How well do first-principles methods describe C13H12Cl2N2OZn (P-1)?

### Volume
| source | value | notes |
|---|---|---|
| r2SCAN+rVV10 | 10.99 Å³/atom | calculated |
| HSE06+D3 | 11.4 Å³/atom | calculated |
| lab | 11.85 Å³/atom | 293 K, diffraction |